{"compound": "trigonal ZrSi3C4", "space_group": "P3m1", "method": "LDA", "E_f [eV/atom]": -0.09}
{"compound": "Ni", "space_group": "Fm-3m", "system": "+1.6% uniaxial strain along [001]", "method": "PBEsol", "V/N [Å3/atom]": 10.4, "experiment": "unstrained Ni (Fm-3m): volume 10.94 Å³/atom (diffraction)"}
{"compound": "monoclinic TaPt7Si8", "space_group": "Pm", "method": "MACE-MPA-0 (machine-learned potential)", "V/N [Å3/atom]": 15.4}
{"compound": "hexagonal B3N2As", "space_group": "P-6m2", "system": "constrained to the B3N2P lattice", "method": "r2SCAN+rVV10", "⟨dNN⟩ [angstrom]": 1.608, "As-site bond length averaged over the 3 nearest neighbours [angstrom]": 1.608}
{"compound": "rhombohedral Ag2Cu2Al", "space_group": "R3m", "system": "under uniaxial strain of +3.6% in the [0001] direction", "method": "PBEsol", "remark": "doubtful", "uniaxial stress (+ tensile, − compressive) [GPa]": 5.125}
{"compound": "tetragonal Ba2HfPbO6", "space_group": "P4/mmm", "method": "PBE", "remark": "doubtful: the gap is so narrow that the bands may be inverted", "conduction-band effective mass [m₀]": 0.16}
{"compound": "rhombohedral La2FeGaO6", "space_group": "R-3", "method": "LDA+U", "remark": "not the ground state", "highest spin magnetic moment among all atomic sites [μB]": 4.305}
{"compound": "HfZrO4", "space_group": "Pmmn", "system": "+2.25% shear strain between [100] and [001]", "method": "PBEsol", "remark": "doubtful", "hole effective mass (harmonic mean over directions) [m₀]": 1.676}
{"compound": "R8 Si", "space_group": "R-3", "system": "+1% axial strain along [0001] at fixed cross-section", "method": "SCC-DFTB (tight binding)", "computed E_gap [eV]": 0.59, "experiment": "unstrained Si (diamond cubic, Fd-3m): band gap 1.12 eV (300 K, absorptance spectroscopy with Tauc analysis)"}
{"compound": "Fe2Ni", "space_group": "Cmme", "method": "WC", "magnetization M [μB/atom]": 1.66}
{"compound": "Pb2TiMoO6", "space_group": "Fm-3m", "method": "PBE", "remark": "doubtful", "highest spin magnetic moment among all atomic sites [μB]": 0.468}
{"compound": "orthorhombic Ni3Ag3Sn2", "space_group": "Pmm2", "system": "-0.5% isotropic strain within the (010) plane", "method": "PBEsol", "electronic density of states near the Fermi level (within about 0.2 eV) [states/eV per atom]": 0.596, "strain energy Es [meV atom⁻¹]": 0.368, "average in-plane stress (σxx + σyy)/2 (tensile > 0) [GPa]": -0.773}
{"compound": "rhombohedral Sr3Mn2O8", "space_group": "R-3m", "method": "HSE03", "highest spin magnetic moment among all atomic sites [μB]": 1.789}
{"compound": "trigonal VSnS2Se2", "space_group": "P3m1", "method": "LDA (VWN)", "electronic density of states near the Fermi level (within about 0.2 eV) [states/eV per atom]": 0.391, "spin polarization near the Fermi level [%]": 69.58, "highest spin magnetic moment among all atomic sites [μB]": 1.070}
{"compound": "trigonal ordered AlSe0.75S0.25", "space_group": "P3m1", "system": "constrained to the Ga4Se3S lattice", "method": "rev-vdW-DF2", "conduction-band effective mass [m₀]": 0.55}
{"compound": "monoclinic Ga2NAs", "space_group": "Cm", "method": "LDA", "electronic density of states near the Fermi level (within about 0.4 eV) [states/eV per atom]": 0.073}
{"compound": "Co7Si4", "space_group": "P-6m2", "method": "PBE", "E_f [eV/atom]": -0.36}
{"compound": "hexagonal ordered Ta0.5Nb0.5N", "space_group": "P-6", "system": "under uniaxial strain of +2% in the [0001] direction", "method": "PBEsol", "lattice parameter a [angstrom]": 5.162, "c lattice constant [angstrom]": 5.896, "mass density [g cm⁻³]": 11.05, "⟨dNN⟩ [angstrom]": 2.074, "shortest Nb–neighbor distance in the first coordination shell [angstrom]": 2.168, "longest Nb–neighbour distance in the first coordination sphere [angstrom]": 2.174}
{"compound": "InS", "system": "2D slab, uniaxially strained in-plane by +3.2%, normal to a shortest lattice vector, remaining dimensions unchanged", "method": "HSE06+D3(BJ)-ATM", "computed Eg^dir [eV]": 2.618}
{"compound": "trigonal TiMoN2", "space_group": "P-3m1", "method": "PBEsol", "magnetization M [μB/atom]": 0.08}
{"compound": "tetragonal Fe2CoNi", "space_group": "P4/mmm", "system": "+1% biaxial strain in (100), no Poisson relaxation", "method": "TPSS", "magnetization M [μB/atom]": 1.98}
{"compound": "h-BN", "system": "under uniaxial strain of -1.6% in the [1-100] direction", "method": "LDA", "strain energy Es [meV atom⁻¹]": 6.114, "uniaxial stress (+ tensile, − compressive) [GPa]": -13.99}
{"compound": "cubic TlHg3", "space_group": "Pm-3m", "system": "constrained to the MgHg3 lattice", "method": "PBEsol", "electronic density of states near the Fermi level (within about 0.2 eV) [states/eV per atom]": 0.268}
{"compound": "Ti2HgO2", "space_group": "P4mm", "method": "r²SCAN", "remark": "doubtful: it relaxed to a cell whose proportions differ from the given one's by over 8%", "V/N [Å3/atom]": 16.2}
{"compound": "In3GaTeSe3", "space_group": "P3m1", "method": "PET-OMat-S+D3(BJ) (machine-learned potential)", "E_f [eV/atom]": -0.42}
{"compound": "monoclinic Mg2CaCl6", "space_group": "C2/m", "method": "PET-OMAD-S+D3(BJ) (machine-learned potential)", "remark": "without LO-TO splitting", "highest Γ-point phonon frequency [cm-1]": 349}
{"compound": "WCoGe", "space_group": "P-62m", "method": "SevenNet-0 (machine-learned potential)", "V/N [Å3/atom]": 13.5}
{"compound": "HfNbC2", "space_group": "P4/mmm", "method": "r²SCAN", "elastic modulus C13 [GPa]": 116.4, "elastic modulus C33 [GPa]": 632.5, "elastic modulus C44 [GPa]": 194.2, "Poisson's ratio (Voigt–Reuss–Hill average)": 0.198, "vL (polycrystal) [km s⁻¹]": 7.390, "aggregate shear-wave velocity VS [km s⁻¹]": 4.534}
{"compound": "trigonal Cd2Bi2Se5", "space_group": "P-3m1", "method": "rev-vdW-DF2", "E_f [eV/atom]": -0.44}
{"compound": "monoclinic ordered Sn0.5Ge0.5Te", "space_group": "Pm", "method": "LDA", "remark": "without LO-TO splitting", "highest Γ-point phonon frequency [cm-1]": 134}
{"compound": "cubic ordered Mg0.75Cd0.25O", "space_group": "Pm-3m", "method": "HSE06", "computed E_gap [eV]": 2.70}
{"compound": "tetragonal TaSiAs", "space_group": "P4/nmm", "method": "PBE", "E_f [eV/atom]": -0.51}